Computed values

W2Se3Te, 2D sheet, in-plane εxx = εyy = +2%
functional: GGA-PBE
remark: doubtful
ionization energy: 5.3 eV

wurtzite CdS [P63mc]
functional: PBE+D3(BJ)
volume: 25 Å3/atom
experimental value: volume 25.12 Å³/atom (diffraction)

orthorhombic Li2AgSb (lithium silver antimonide) [Cmcm, No. 63], +2.4% biaxial strain parallel to (001), zero out-of-plane strain
functional: HSE06@PBE
computed E_gap: 0.7 eV

β-P4S5, +5.4% [100]/[010] shear strain
functional: rev-vdW-DF2
computed min. direct gap: 2.018 eV

rhombohedral BiSb3Se2Te4 [R3m, No. 160], -3% isotropic strain within the (0001) plane
functional: PET-OMat-S+D3(BJ) (machine-learned potential)
ΔE vs. the undeformed cell: 10.32 meV per atom
average in-plane normal stress (+ tensile, − compressive): -1.881 GPa

rock-salt ZrN, +2% biaxial strain parallel to (001), zero out-of-plane strain
functional: r²SCAN
computed E_gap: 0.0 eV
experimental value: unstrained ZrN (NaCl type, Fm-3m): band gap 0 eV (a metal, no gap)

NbSe2 (niobium selenide), 2D sheet, in-plane uniaxial ε = +0.5%, ⊥ shortest lattice translation
functional: MACE-MPA-0 (machine-learned potential)
ΔE vs. the undeformed cell: 0.185 meV per atom
σ2D (uniaxial, tensile positive): 0.334 N/m

CrFePtAu [Pmm2]
functional: rSCAN
formation enthalpy: -0.2 eV atom⁻¹